Calculated properties

| compound | symmetry | case | lab value | method | remark | result |
|---|---|---|---|---|---|---|
| cubic BaPb₃ | Pm3̄m, #221 | - | - | AM05 | without LO-TO splitting | top zone-centre optical mode 114 1/cm |
| rhombohedral Pb₂ZrTiO₆ | R3m, #160 | ε_biax = +0.5% in the (0001) plane | - | MACE-MPA-0+D3(BJ) (machine-learned potential) | - | strain energy 0.585 meV per atom; average in-plane stress (tensile positive) 1.361 GPa |
| tetragonal LiO | P4₂/mmc, #131 | - | LiO (hexagonal, P63/mmc): density 2.363 g/cm³ | PBEsol | - | mass per unit volume 1.831 g/cc; average nearest-neighbour interatomic distance 1.896 angstrom; unit-cell parameter a 3.324 angstrom; c-axis length 3.765 angstrom; avg. NN distance at the Li site (4 neighbors) 1.910 angstrom |
| Re2Se3S | - | sheet, on the lattice of Ta2Se3S | - | MS2 | - | magnetic moment 0.06 μB/atom |
| orthorhombic CdZn₃S₄ | Amm2, #38 | - | - | PBE+D4 | - | E_f -0.83 eV/atom |
| rhombohedral ScAlO₃ | R3c, #161 | - | ScAlO3 (Pnma): bulk modulus 218 GPa (isothermal equation of state from diffraction to 5.2 GPa) | PBEsol | - | bulk elastic modulus 190 GPa |
| cubic Li₂AgAl | Fm3̄m, #225 | - | - | PBEsol | without LO-TO splitting | top zone-centre optical mode 409 1/cm |
| monoclinic ZrTi₃O₈ | C2/m, #12 | - | - | PET-MAD-S 1.6 (machine-learned potential) | - | cell volume per atom 11.0 Å³ per atom |
| tetragonal EuBi₃ | P4/mmm, #123 | ε_biax = +0.75% in the (001) plane | - | PBEsol | - | electronic density of states near the Fermi level (within about 0.4 eV) 1.123 states/eV per atom; highest spin magnetic moment among all atomic sites 6.802 μ_B |
| Zr₂MoTiSe₈ | - | two-dimensional (2D) nanosheet | - | HSE06 | doubtful: this k-mesh is coarse for a metal | vacuum work function 5.42 eV |
| orthorhombic TiNbRh₄Al₂ | Pmm2, #25 | - | - | PET-OMat-S (machine-learned potential) | - | Hill shear modulus 66.51 GPa; VRH-averaged elastic modulus E 177.2 GPa |
| rhombohedral Bi₂MnFeO₆ | R3, #146 | - | - | SCAN | doubtful: it includes the strain energy of another functional's geometry | E_f -1.53 eV/atom |
| SnBi₂Te₄ | - | two-dimensional (2D) nanosheet, lattice parameters set to GeBi₂Te₄ values | - | MACE-MPA-0 (machine-learned potential) | without LO-TO splitting | top zone-centre optical mode 162 1/cm |
| Bi₂Te₃ | - | two-dimensional (2D) nanosheet | - | r²SCAN | - | ionization potential 5.65 eV |
| tetragonal MnCoPd₃Ni₃ | P4̄m2, #115 | - | - | MACE-MPA-0 (machine-learned potential) | not the ground state | cell volume per atom 13.1 Å³ per atom |
| orthorhombic SrV₂As₂O₁₀ | Fdd2, #43 | - | - | PBE+U | - | magnetic moment 0.13 μB/atom |
| Zn5S2SeTe2 | F222 | - | - | PBE | - | energy difference ΔE with respect to the Imm2 ordered configuration 3.149 meV per atom |
| ZnSnO2 | P4mm | - | - | PBE+D3(BJ) | - | cell volume per atom 16.8 Å³ per atom |
| argutite (GeO₂) | - | (100)-plane biaxial strain: +2%, cell clamped out of plane | unstrained GeO2 (rutile, P42/mnm): band gap 4.68 eV | r²SCAN | - | calculated band-gap energy 1.82 eV |
| tetragonal SnCoPF | P4/mmm, #123 | - | - | PBEsol | - | lowest zone-centre optic mode frequency (negative when imaginary) -148.6 1/cm |
| B11 TiAg | P4/nmm | -1.5% uniaxial strain along [100] | unstrained TiAg (P4/mmm): volume 17.17 Å³/atom (diffraction) | PBEsol | - | cell volume per atom 16.5 Å³ per atom |
| rhombohedral MgZnSn₂O₆ | R3, #146 | - | - | LDA | - | mass per unit volume 6.420 g/cc; average nearest-neighbour interatomic distance 2.008 angstrom; unit-cell parameter a 5.225 angstrom; c-axis length 13.88 angstrom; avg. NN distance at the Sn site (6 neighbors) 2.062 angstrom |
| rhombohedral ScGaO₃ | R3c, #161 | lattice parameters set to ScInO₃ values | - | r²SCAN | - | calculated band-gap energy 3.15 eV |
| rhombohedral GeS | R3m, #160 | under uniaxial strain of -2% in the [0001] direction | - | PBE | - | strain energy 0.708 meV per atom; tension-positive uniaxial stress -0.559 GPa |